{"formula": "CoCrScB₆", "sg": "Pmma", "xc": "DFT (PBE)", "formation enthalpy [eV per atom]": -0.56}
{"formula": "W₂ZrO₆", "sg": "P4₂/mnm", "xc": "DFT (r2SCAN)", "formation enthalpy [eV per atom]": -2.46}
{"formula": "VCrCs₂F₆", "sg": "I4/mmm", "xc": "r²SCAN+U", "density ρ [g/cm³]": 4.92, "formation energy with respect to competing phases [meV atom⁻¹]": 35}
{"formula": "PtXeF₆", "sg": "P1̄", "xc": "r²SCAN+D4", "formation enthalpy [eV per atom]": -1.12}
{"formula": "GdKGeS₄", "sg": "P2₁", "xc": "DFT (r2SCAN)", "calculated minimum vertical gap between the valence and conduction bands [eV]": 2.81}
{"formula": "Cs₃NiO₆", "sg": "P1̄", "xc": "r²SCAN+U", "density ρ [g/cm³]": 4.00, "formation energy with respect to competing phases [meV atom⁻¹]": 17}
{"formula": "matlockite (PbClF)", "sg": "P4/nmm", "xc": "hybrid DFT (HSE06)", "calculated bandgap [eV]": 4.52, "experiment": "band gap 5.2 eV (single crystal, reflection spectroscopy)"}
{"formula": "TcReSr₂O₆", "sg": "I4/m", "case": "transition: Curie", "xc": "r²SCAN linear response, mean field", "Curie temperature T_C in the mean-field approximation (linear-response method) [K]": 1264}
{"formula": "VRbBr₃", "sg": "P6₃/mmc", "xc": "r²SCAN+rVV10", "V/N [Å3/atom]": 29.2, "experiment": "volume 29.85 Å³/atom (diffraction)"}
{"formula": "GaMg₂CaN₃", "sg": "P6₃mc", "xc": "DFT (r2SCAN)", "calculated minimum vertical gap between the valence and conduction bands [eV]": 1.38}
{"formula": "Sr2CoOsO6", "sg": "P-1", "xc": "DFT (r2SCAN)", "magnetic moment [Bohr magnetons per atom]": 0.00}
{"formula": "GaPt₂La", "sg": "Cmcm", "xc": "DFT (PBE)", "V/N [Å3/atom]": 20.0}
{"formula": "K4LiIO6", "sg": "C2/m", "xc": "DFT (PBE)", "formation enthalpy [eV per atom]": -1.25}
{"formula": "YLiS₂", "sg": "R3̄m", "xc": "hybrid DFT (HSE06)", "magnetic moment [Bohr magnetons per atom]": 0.00}
{"formula": "divanadium pentoxide", "sg": "I2₁3", "xc": "DFT (r2SCAN)", "calculated bandgap [eV]": 3.25, "experiment": "V2O5 (Pmmn): band gap 2.34 eV"}
{"formula": "Gd2O2Se", "sg": "P-3m1", "xc": "DFT (PBE)", "highest magnetic moment on any atom [μ_B]": 6.79, "J_s [T]": 0.00, "FM stabilisation energy against the most favourable competing order [meV per magnetic atom]": -8}
{"formula": "CuZr₅Sb₃", "sg": "P6₃/mcm", "xc": "DFT (r2SCAN)", "density ρ [g/cm³]": 7.86, "formation energy with respect to competing phases [meV atom⁻¹]": -61, "cohesion energy [eV per atom]": 5.22, "DOS at E_F [per eV per atom]": 0.48}
{"formula": "cadmium diarsenide", "sg": "Pna2₁", "xc": "r²SCAN+rVV10", "magnetic moment [Bohr magnetons per atom]": 0.00}
{"formula": "KSbS3", "sg": "Pc", "xc": "r²SCAN+rVV10", "density ρ [g/cm³]": 2.99, "formation energy with respect to competing phases [meV atom⁻¹]": 121, "cohesion energy [eV per atom]": 3.16}
{"formula": "CuCa₃Si₅", "sg": "P6̄2m", "xc": "DFT (r2SCAN)", "bulk modulus B [GPa]": 73}
{"formula": "Ba3Os2O9", "sg": "R3m", "xc": "DFT (PBE)", "density ρ [g/cm³]": 7.28, "cohesion energy [eV per atom]": 5.52, "DOS at E_F [per eV per atom]": 0.40}
{"formula": "LiRbO", "sg": "Pnma", "xc": "DFT (r2SCAN)", "V/N [Å3/atom]": 16.9, "experiment": "volume 17.11 Å³/atom (diffraction)"}
{"formula": "NaCa2LaS4", "sg": "I4/mmm", "xc": "HSEsol", "formation enthalpy [eV per atom]": -2.20}
{"formula": "CoF3", "sg": "C2", "xc": "DFT (r2SCAN)", "energy gain of the most stable spin configuration, collinear or otherwise, over ferromagnetic alignment [meV per magnetic atom]": 141}